Computed values

Compound & Symmetry & System & Functional & Remark & Result & measured \\
\hline
zircon-type CrLuO4 & - & ferromagnetic & DFT (PBEsol) & - & net magnetic moment 0.17 μB/atom & - \\
MoTi & Pmmn, #59 & - & PET-OMat-S (machine-learned potential) & - & shear modulus (Hill average) 55.08 GPa; Young's modulus (Hill average) 148.2 GPa; Poisson's ratio (Hill average) 0.345; longitudinal speed of sound in a polycrystal 5.631 km/s; transverse speed of sound in a polycrystal 2.736 km/s; elastic Debye temperature 361.5 K & - \\
FePdCo & Imm2, #44 & - & MACE-MPA-0 (machine-learned potential) & - & formation energy 0.03 eV/atom & - \\
Al3Cu3Ir2 & P3m1, #156 & ε_biax = +1.5% in the (0001) plane, all other strains zero & DFT-LDA & - & calculated band gap 0.00 eV & - \\
HfN & P-62m, #189 & - & r2SCAN meta-GGA & doubtful: the average over energy may be far from the value at the Fermi level itself, and can even change the other way & density of states within about 0.2 eV of the Fermi level 0.528 states/eV per atom & - \\
Ti5Te4 & I4/m, #87 & -1% strain applied along the [110] axis & PET-MAD-S 1.6 (machine-learned potential) & - & volume 21.7 Å³/atom & unstrained Ti5Te4 (I4/m): volume = 21.65 Å³/atom (diffraction) \\
ZrSrTeO6 & P312, #149 & at p = 3 GPa & HSE06 hybrid DFT & - & lattice constant a 5.374 Å; lattice constant c 5.175 Å; density 5.163 g/cm³; mean distance to the nearest neighbour 2.002 Å; shortest distance from O to its first shell of neighbours 1.914 Å; longest distance from O to its first shell of neighbours 2.090 Å & - \\
Rh3IrCaSr & R3m, #160 & ε_biax = +3% in the (11-20) plane, all other strains zero & r2SCAN meta-GGA & - & mean distance to the nearest neighbour 2.865 Å; shortest distance from Ca to its first shell of neighbours 3.177 Å; longest distance from Ca to its first shell of neighbours 3.389 Å & - \\
Nb2MoSe4Te2 & P-6m2 & - & HSE06 hybrid DFT & - & calculated band gap 0.00 eV & - \\
CeAu2In & Fm-3m & - & DFT-LDA & doubtful & mean Fermi velocity 2.406 10⁵ m/s & - \\
Ga3PdBa2 & Fmmm, #69 & - & PET-OMat-S (machine-learned potential) & - & formation energy -0.52 eV/atom & - \\
MnLaSbO6 & P312, #149 & -1% (0001) biaxial strain & PBEsol+DMFT & - & calculated band gap 2.73 eV & - \\